| Crystal | Space group | Case | Functional | Remark | Ionization potential [eV] | expt. |
|---|---|---|---|---|---|---|
| In3AlP2As2 | Cm | (010) face, 10.4 Å film | DFT (PBEsol) | - | 5.14 | - |
| Mg3ZnO4 | P3m1 | (11-20) face, 4.8 Å film | TPSS | - | 5.22 | - |
| TlGaSSe | - | sheet | DFT (PBE) | doubtful | 5.34 | - |
| zincblende indium phosphide | F-43m | (110) face, 10.5 Å film | DFT (PBE) | - | 5.18 | ionisation energy 5.69 eV ((110) face, photoelectric threshold) |
| CSi3 | P3m1 | (11-20) surface, 8.4 Å film | DFT (r2SCAN) | - | 4.82 | - |
| 4H-tin disulfide | - | 2D form, 3 layers | TPSS | - | 6.73 | SnS2 (P-3m1): ionisation energy 6.54 eV |
| calcium metavanadate | C2/m | (110) face, 10.3 Å film | DFT (PBE) | - | 7.37 | - |
| ScN | - | (110) film, about 10 Å thick | revPBE | - | 2.81 | - |
| InGaPSb | P3m1 | (11-20) face, 4.3 Å film | DFT (PBE) | - | 5.23 | - |
| Sb4SeTe5 | C2/m | 2D form, 2 layers | PBEsol+D3 | - | 4.85 | - |
| GeSiO4 | P21 | (001) face, 21.1 Å film | HSE06@PBE | - | 9.51 | - |
| 2H-copper gallium oxide | P63/mmc | (11-20) face, 7.4 Å film | PBE+D3(BJ) | - | 4.64 | - |
| SnBiSbTe4 | C2/m | sheet, 1 layer | DFT (LDA) | - | 5.21 | - |
| monoclinic hafnia | - | (001) face, 10.3 Å film | HSE06@PBE | - | 8.32 | - |
| Pb5S3Se2 | Immm | (010) face, 6.1 Å film | DFT (PBEsol) | - | 4.47 | - |
| silver copper sulfide | Cmcm | (010) face, 13.4 Å film | DFT (r2SCAN) | - | 4.93 | - |
| brookite titanium dioxide | Pbca | (010) face, 4.6 Å film | DFT (PBE) | - | 8.07 | TiO2 (anatase, I41/amd): ionisation energy 7.3 eV (valence band maximum relative to vacuum) |
| SnGe2Te3 | Cm | (010) face, 4.3 Å film | DFT (LDA) | - | 4.86 | - |
| bismuth oxyselenide | I4/mmm | (101) face, 3.7 Å film | r2SCAN+rVV10 | - | 5.26 | Bi2O2Se (I4/mmm): ionisation energy 5.1 eV (n-type, valence band level) |
| ferroelectric sodium nitrite | - | (100) face, 8.9 Å film | hybrid DFT (HSE06) | - | 6.67 | - |
| In2GaAlSb4 | R3m | (11-20) face, 11.4 Å film | revPBE | - | 4.41 | - |
| CdZnS2 | - | (11-20) thin film, about 8 Å thick (on the ordered crystal's own axes) | DFT (PBEsol) | - | 6.13 | - |
| Al2NP | P3m1 | (11-20) face, 15.7 Å film | hybrid DFT (HSE06) | - | 5.40 | - |
| cuprite copper(I) oxide | - | (111) face, 10.0 Å film | HSE03 | - | 5.59 | ionisation energy 5.78 eV ((111) face, 90 K, 6 eV laser photoemission) |